{"formula": "ZnGe2S3", "sg": "Amm2", "xc": "DFT (r2SCAN)", "atomic volume [Å³ per atom]": 22.4}
{"formula": "RbTiO2", "sg": "R-3m", "xc": "DFT (r2SCAN)", "atomic volume [Å³ per atom]": 13.8}
{"formula": "ZnBeS2", "sg": "Pmc2_1", "xc": "r2SCAN+rVV10", "atomic volume [Å³ per atom]": 16.7}
{"formula": "Na3Li3BeS4", "sg": "P6_3mc", "xc": "HSEsol", "atomic volume [Å³ per atom]": 16.9}
{"formula": "Sc3TiAs4", "sg": "R-3m", "xc": "DFT (r2SCAN)", "atomic volume [Å³ per atom]": 19.6}
{"formula": "kappa-Hf9Os4B", "xc": "DFT (r2SCAN)", "atomic volume [Å³ per atom]": 18.4}
{"formula": "Mg2TlSn2As5", "sg": "C222_1", "xc": "r2SCAN+rVV10", "atomic volume [Å³ per atom]": 27.7}
{"formula": "Ba3Si", "sg": "Cmcm", "case": "spin-restricted", "xc": "r2SCAN+rVV10", "atomic volume [Å³ per atom]": 46.1}
{"formula": "Fe4AlSi3", "sg": "P4/mmm", "xc": "DFT (r2SCAN)", "atomic volume [Å³ per atom]": 10.4}
{"formula": "CaIr2C", "sg": "P4/mmm", "xc": "DFT (r2SCAN)", "atomic volume [Å³ per atom]": 18.0}
{"formula": "Rh16(BO3)15(NO3)", "sg": "R3", "xc": "B3LYP", "atomic volume [Å³ per atom]": 9.2}
{"formula": "Th8Zn5Ga3Si10", "sg": "Amm2", "xc": "DFT (r2SCAN)", "atomic volume [Å³ per atom]": 20.5}
{"formula": "IrSbP", "sg": "P2_1/c", "xc": "r2SCAN+rVV10", "atomic volume [Å³ per atom]": 18.5}
{"formula": "Zn4(SH)S3Cl", "sg": "Pmn2_1", "xc": "HSE06+D3", "atomic volume [Å³ per atom]": 19.1}
{"formula": "Ta2Sb", "sg": "P4/nmm", "xc": "r2SCAN+rVV10", "atomic volume [Å³ per atom]": 20.9}
{"formula": "Cu2NiAlS4", "sg": "I-4", "xc": "DFT (r2SCAN)", "atomic volume [Å³ per atom]": 17.8}
{"formula": "Si3AsN3", "sg": "P6_3mc", "xc": "hybrid DFT (HSE06)", "atomic volume [Å³ per atom]": 13.3}
{"formula": "NaTa2N3", "sg": "P6_3/mmc", "xc": "DFT (r2SCAN)", "atomic volume [Å³ per atom]": 11.4}
{"formula": "Lu11CuTa4O28", "sg": "P1", "xc": "r2SCANh", "atomic volume [Å³ per atom]": 12.5}
{"formula": "BaLa6O4(PO4)4", "sg": "P-1", "xc": "hybrid DFT (HSE06)", "atomic volume [Å³ per atom]": 14.4}
{"formula": "alpha-SnO", "sg": "P4/nmm", "xc": "HSE06+D3", "atomic volume [Å³ per atom]": 16.4, "lab value": "volume = 17.46 Å³/atom (diffraction)"}
{"formula": "Cr4GaB4", "sg": "Pmmn", "xc": "DFT (r2SCAN)", "atomic volume [Å³ per atom]": 8.9}
{"formula": "BaSc4Ru3Sb", "sg": "P4/nmm", "xc": "DFT (r2SCAN)", "atomic volume [Å³ per atom]": 21.9}
{"formula": "SnSb2", "sg": "P-3m1", "xc": "r2SCAN+rVV10", "atomic volume [Å³ per atom]": 29.5}